* YO2 (space group I41/amd): PBEsol calculated E_g 0.00 eV
* Fe4Pd3Ni (space group I4/mmm), +0.8% biaxial strain in the (001) plane: r2SCAN calculated E_g 0.00 eV
* Ga3Al2PSb4 (space group R3m): r2SCAN-L calculated E_g 0.00 eV
* Pb2ZnTe3 (space group Immm): LDA calculated E_g 0.00 eV
* Zr2SiGeO8 (space group I-4m2): LDA calculated E_g 4.58 eV
* Ca2Pt2GaSn3 (space group Cm): v2-sregTM calculated E_g 0.00 eV
* Au4Zn2Al (space group I4/mmm), +1.6% biaxial strain in the (001) plane: SCAN+rVV10 calculated E_g 0.00 eV
* Rb2SeCl4Br2 (space group I4/mmm), on the lattice of Rb2SCl4Br2: HSE06 calculated E_g 2.82 eV
* BaZrN2 (space group P4/nmm), -1.5% uniaxial strain along [001]: DSH calculated E_g 2.30 eV; vs expt.: unstrained BaZrN2 (P4/nmm): band gap = 1.97 eV (polycrystal, optical absorption edge)
* ZrNAt (space group Pmmn): B3PW91 calculated E_g 1.97 eV
* Ba2CrNbO6 (space group Fm-3m), -0.8% uniaxial strain along [111]: HSE06 (remark: not the ground state) calculated E_g 3.23 eV
* HfPdAg (space group I4mm), -0.5% uniaxial strain along [110]: r2SCAN+rVV10 calculated E_g 0.00 eV
* InAlO3 (space group R3c): GW (G₀W₀@HSE06) calculated E_g 4.81 eV
* YCuS2 (space group C2/m): HSE06 calculated E_g 2.55 eV
* TaVMoGa4 (space group I-4m2): HSE06 calculated E_g 0.00 eV
* HgSnS (space group P3m1): LDA calculated E_g 0.00 eV